Computed values

crystal  space group  system  observed  method  remark  result
TiWSi4  F222  -  -  DFT-LDA  -  density of states N(E) averaged over approximately EF ± 0.2 eV 0.333 states/eV per atom
half-Heusler YNiBi  F-43m  -3% biaxial strain in the (001) plane  -  PET-OMAD-S (machine-learned potential)  without LO-TO splitting  highest Γ-point phonon frequency 206 cm^-1
LuGe2TaO6  Fm-3m  -  -  DFT (PBEsol)  -  V/N 13.4 A^3/atom
ZrFe6Si6  Cmmm  under uniaxial strain of +2.25% in the [1-100] direction, other dimensions fixed  -  DFT (PBEsol)  doubtful  net spin moment 0.00 μB/atom
Ag2CuAl2  I4/mmm  using the Co2CuAl2 cell parameters  -  DFT (PBE)  -  density of states N(E) averaged over approximately EF ± 0.2 eV 0.199 states/eV per atom
MoWS2Te2  P-6m2  -  -  MACE-MPA-0+D3(BJ) (machine-learned potential)  -  V/N 20.8 A^3/atom
PtS2  -  2D slab  -  HSE06@PBE  -  calculated bandgap energy 2.54 eV
CdPb  P-6m2  -  -  DFT (PBEsol)  -  unit-cell parameter a 3.380 angstrom; c-axis length 5.276 angstrom; ρ 10.17 g/cm³; ⟨dNN⟩ 3.281 angstrom
Hf3GeO8  P2/m  at 3 GPa  -  HSE06 hybrid DFT  -  calculated bandgap energy 4.18 eV
RbCd4As3  R-3m  +2% (0001) biaxial strain  -  DFT (PBE)  -  out-of-plane strain normal to (0001) -1.434 %
ferroelectric LiNbO3  R3c  uniaxially strained by +1.6% along [11-20]  unstrained LiNbO3 (R3c): volume = 10.55 Å³/atom (diffraction)  DFT (PBE)  -  V/N 11.0 A^3/atom
ZnSnO3  R32  -2.4% (0001) biaxial strain  -  PET-OMAD-S (machine-learned potential)  -  energy relative to the unstrained structure 13.00 meV/atom; mean biaxial stress (tension positive) -7.684 GPa
Co4N  Pm-3m  -  Co4N (Pm-3m): ordered moment = 1.43 μB (film, for Co, 300 K, XMCD)  DFT (PBEsol)  -  C44 90.84 GPa; largest local magnetic moment (spin contribution) 1.932 μ_B; Poisson's ratio from the Hill-averaged bulk and shear moduli 0.306; aggregate compressional wave velocity VP 6.945 km s⁻¹; speed of sound (shear waves, polycrystal) 3.674 km s⁻¹; Debye characteristic temperature from elastic data 569.7 K
SnCd2Se2Te  Immm  -  -  DFT (PBE)  -  E_f -0.43 eV per atom
TiTa2NbCo8  R3m  uniaxially strained by -0.8% along [0001]  -  DFT (PBEsol)  -  unit-cell parameter a 4.692 angstrom; c-axis length 22.76 angstrom; ρ 11.19 g/cm³; ⟨dNN⟩ 2.443 angstrom; shortest Co–neighbor distance in the first coordination shell 2.318 angstrom; distance from cobalt to the furthest atom in its first coordination sphere 2.373 angstrom
Ge  Cmcm  -  Ge (Fd-3m): transverse speed of sound = 3.18 km/s (298 K, quasi-isotropic), Debye temperature = 373 K (compiled low-temperature limit)  DFT (PBE)  -  speed of sound (shear waves, polycrystal) 2.699 km s⁻¹; Debye characteristic temperature from elastic data 299.8 K
ordered BaTe0.75Se0.25  Pm-3m  -  -  HSE06 hybrid DFT  -  calculated bandgap energy 2.11 eV
fcc Ir  Fm-3m  -  C44 = 270 GPa (0 K), Poisson's ratio = 0.25 (polycrystal, 298 K), longitudinal speed of sound = 5.416 km/s (cubic, 0 K), transverse speed of sound = 3.145 km/s (298 K, quasi-isotropic), Debye temperature = 420 K (cubic)  DFT (PBE)  -  C44 256.4 GPa; Poisson's ratio from the Hill-averaged bulk and shear moduli 0.238; aggregate compressional wave velocity VP 5.407 km s⁻¹; speed of sound (shear waves, polycrystal) 3.170 km s⁻¹; Debye characteristic temperature from elastic data 429.1 K
CuNiSe2  P3m1  -2% (0001) biaxial strain  -  r2SCAN meta-GGA  -  unit-cell parameter a 3.730 angstrom; c-axis length 17.82 angstrom; ρ 6.498 g/cm³; ⟨dNN⟩ 2.319 angstrom; shortest Ni–neighbor distance in the first coordination shell 2.293 angstrom; distance from nickel to the furthest atom in its first coordination sphere 2.585 angstrom
wurtzite GaN  P63mc  -  C33 = 398 GPa (wurtzite, single crystal, bulk), C44 = 98 GPa (wurtzite, single crystal, 303 K, resonant ultrasound spectroscopy with laser-Doppler interferometry), Poisson's ratio = 0.23 (biaxial strain, survey of literature data, x-ray lattice strain), microindentation hardness = 10.2 GPa (wurtzite), longitudinal speed of sound = 7.8 km/s (from the single-crystal elastic constants), transverse speed of sound = 4.44 km/s (from the single-crystal elastic constants)  DFT (PBE)  -  C33 356.4 GPa; C44 89.45 GPa; Poisson's ratio from the Hill-averaged bulk and shear moduli 0.246; hardness (Vickers, empirical estimate) 15.78 GPa; aggregate compressional wave velocity VP 7.245 km s⁻¹; speed of sound (shear waves, polycrystal) 4.204 km s⁻¹
GaAlB2N4  P3m1  -1.5% (0001) biaxial strain  -  DFT (PBEsol)  -  out-of-plane strain normal to (0001) 0.427 %
BaPbHf2O6  P4/mmm  -  -  DFT (PBEsol)  without LO-TO splitting  highest Γ-point phonon frequency 756 cm^-1
MgPbO2  -  2D slab, +4% in-plane biaxial strain  -  DFT (PBEsol)  -  calculated bandgap energy 1.58 eV
Nb3WC2  Cm  uniaxially strained by +1% along [001]  -  r2SCAN meta-GGA  -  unit-cell parameter a 11.12 angstrom; b-axis length 3.104 angstrom; c-axis length 5.448 angstrom; ρ 9.827 g/cm³; ⟨dNN⟩ 2.164 angstrom; shortest C–neighbor distance in the first coordination shell 2.136 angstrom